Computed values

We ran r2SCAN+rVV10 on BiAuCaBa (space group F-43m, No. 216) and found that its highest phonon frequency is 164 cm-1, its highest longitudinal phonon frequency at gamma is 143 cm-1, its mean phonon frequency is 77 cm-1, its Debye temperature of the mean phonon frequency is 148 K, its widest phonon gap is 6 cm-1 and its zero point energy is 14.3 meV/atom. We ran r2SCAN on Ba2Gd(BO3)2Cl (space group P21/m) and found that its highest phonon frequency is 1420 cm-1, its highest longitudinal phonon frequency at gamma is 1394 cm-1, its mean phonon frequency is 414 cm-1, its Debye temperature of the mean phonon frequency is 794 K, its widest phonon gap is 215 cm-1 and its zero point energy is 77.0 meV/atom. We ran r2SCAN+rVV10 on SrCaTe2 (space group P4/mmm) and found that its highest phonon frequency is 195 cm-1, its highest longitudinal phonon frequency at gamma is 194 cm-1, its mean phonon frequency is 110 cm-1, its Debye temperature of the mean phonon frequency is 210 K, its widest phonon gap is 0 cm-1 and its zero point energy is 20.4 meV/atom. When Ru2SrO8 (space group R-3, No. 148) is calculated with r2SCAN (remark: may be too low, without LO-TO splitting), the highest phonon frequency is 932 cm-1. We ran r2SCAN+rVV10 on InGaSb2 (space group I-42d) (remark: may be too low, without LO-TO splitting) and found that its highest phonon frequency is 218 cm-1. We ran r2SCAN+U on CrTbO4 (space group I4122, No. 98) and found that its highest phonon frequency is 942 cm-1, its mean phonon frequency is 372 cm-1, its Debye temperature of the mean phonon frequency is 713 K, its widest phonon gap is 258 cm-1, its zero point energy is 69.1 meV/atom and its isochoric specific heat at 298 K is 0.410 J/(g K). When AgZnInTe3 (space group Cm) is calculated with r2SCAN+rVV10, the highest phonon frequency is 200 cm-1, the highest longitudinal phonon frequency at gamma is 200 cm-1, the mean phonon frequency is 110 cm-1, the Debye temperature of the mean phonon frequency is 212 K, the widest phonon gap is 0 cm-1 and the zero point energy is 20.5 meV/atom. We ran r2SCAN+rVV10 on UCl3·6H2O (space group P2/c, No. 13) and found that its highest phonon frequency is 3623 cm-1, its highest longitudinal phonon frequency at gamma is 3623 cm-1, its mean phonon frequency is 1017 cm-1, its Debye temperature of the mean phonon frequency is 1950 K, its widest phonon gap is 1728 cm-1 and its zero point energy is 189.1 meV/atom. When Sn4Ir4Sr3 (space group I-43m, No. 217) is calculated with r2SCAN, the highest phonon frequency is 236 cm-1, the mean phonon frequency is 122 cm-1, the Debye temperature of the mean phonon frequency is 234 K, the widest phonon gap is 53 cm-1, the zero point energy is 22.7 meV/atom and the isochoric specific heat at 298 K is 0.176 J/(g K). We ran r2SCAN on CoZr2 (space group I4/mcm, No. 140) and found that its highest phonon frequency is 221 cm-1, its mean phonon frequency is 145 cm-1, its Debye temperature of the mean phonon frequency is 278 K, its widest phonon gap is 0 cm-1, its zero point energy is 26.9 meV/atom and its isochoric specific heat at 298 K is 0.297 J/(g K). Experiment gives CoZr2 (I4/mcm) a Debye temperature of 260 K (polycrystal, calorimetric, T^3 term of low-temperature specific heat at 9 T). When Ca4Sb2Te (space group I-42d, No. 122) is calculated with r2SCAN+rVV10, the highest phonon frequency is 225 cm-1, the mean phonon frequency is 131 cm-1, the Debye temperature of the mean phonon frequency is 252 K, the widest phonon gap is 13 cm-1, the zero point energy is 24.4 meV/atom and the isochoric specific heat at 298 K is 0.316 J/(g K). When Mo2VCsO8 (space group P-3m1, No. 164) is calculated with r2SCAN+U (remark: has imaginary modes), the highest phonon frequency is 973 cm-1 and the highest longitudinal phonon frequency at gamma is 963 cm-1. We ran r2SCAN on CeKCsF6 (space group P-31c, No. 163) and found that its highest phonon frequency is 503 cm-1. We ran r2SCAN on MgZn2Se3 (space group Cc) and found that its highest phonon frequency is 316 cm-1, its highest longitudinal phonon frequency at gamma is 316 cm-1, its mean phonon frequency is 166 cm-1, its Debye temperature of the mean phonon frequency is 319 K, its widest phonon gap is 52 cm-1 and its zero point energy is 30.9 meV/atom. When Zr3PbO4F6 (space group Fm-3m, No. 225) is calculated with r2SCAN, the highest phonon frequency is 675 cm-1, the mean phonon frequency is 316 cm-1, the Debye temperature of the mean phonon frequency is 606 K, the widest phonon gap is 33 cm-1, the zero point energy is 58.8 meV/atom and the isochoric specific heat at 298 K is 0.428 J/(g K). We ran r2SCAN+rVV10 on La4SbTe2Se (space group P2/m, No. 10) and found that its highest phonon frequency is 165 cm-1, its mean phonon frequency is 107 cm-1, its Debye temperature of the mean phonon frequency is 206 K, its widest phonon gap is 0 cm-1, its zero point energy is 20.0 meV/atom and its isochoric specific heat at 298 K is 0.192 J/(g K). When SnRb2I6 (space group Fm-3m, No. 225) is calculated with r2SCAN+rVV10 (remark: has imaginary modes; may be too low, without LO-TO splitting), the highest phonon frequency is 183 cm-1. When InBiS (space group C2/m, No. 12) is calculated with r2SCAN+rVV10, the highest phonon frequency is 280 cm-1, the highest longitudinal phonon frequency at gamma is 273 cm-1, the mean phonon frequency is 136 cm-1, the Debye temperature of the mean phonon frequency is 261 K, the widest phonon gap is 43 cm-1 and the zero point energy is 25.3 meV/atom. When AgYSrTe3 (space group P21/m, No. 11) is calculated with r2SCAN+rVV10, the highest phonon frequency is 194 cm-1, the highest longitudinal phonon frequency at gamma is 193 cm-1, the mean phonon frequency is 101 cm-1, the Debye temperature of the mean phonon frequency is 194 K, the widest phonon gap is 0 cm-1 and the zero point energy is 18.8 meV/atom. We ran r2SCAN on Ta2FeB2 (space group P4/mbm) and found that its highest phonon frequency is 746 cm-1, its mean phonon frequency is 345 cm-1, its Debye temperature of the mean phonon frequency is 661 K, its widest phonon gap is 196 cm-1, its zero point energy is 64.1 meV/atom and its isochoric specific heat at 298 K is 0.220 J/(g K). We ran r2SCAN+U on MnMgO2 (space group R-3m, No. 166) and found that its highest phonon frequency is 640 cm-1, its mean phonon frequency is 329 cm-1, its Debye temperature of the mean phonon frequency is 632 K, its widest phonon gap is 0 cm-1, its zero point energy is 61.3 meV/atom and its isochoric specific heat at 298 K is 0.719 J/(g K). We ran r2SCAN+rVV10 on La2BaSe4 (space group Cmcm, No. 63) and found that its highest phonon frequency is 221 cm-1, its highest longitudinal phonon frequency at gamma is 221 cm-1, its mean phonon frequency is 111 cm-1, its Debye temperature of the mean phonon frequency is 213 K, its widest phonon gap is 0 cm-1 and its zero point energy is 20.7 meV/atom. When CuCa2 (space group Pnma, No. 62) is calculated with r2SCAN+rVV10, the highest phonon frequency is 195 cm-1, the mean phonon frequency is 129 cm-1, the Debye temperature of the mean phonon frequency is 247 K, the widest phonon gap is 0 cm-1, the zero point energy is 23.9 meV/atom and the isochoric specific heat at 298 K is 0.503 J/(g K). We ran r2SCAN on orthorhombic EuF3 and found that its highest phonon frequency is 481 cm-1, its highest longitudinal phonon frequency at gamma is 481 cm-1, its mean phonon frequency is 247 cm-1, its Debye temperature of the mean phonon frequency is 474 K, its widest phonon gap is 0 cm-1 and its zero point energy is 46.0 meV/atom. In experiments on it, the Debye temperature is 283 K (from temperature dependence of Mössbauer spectral area, 10 to 295 K, 151Eu Mössbauer spectroscopy).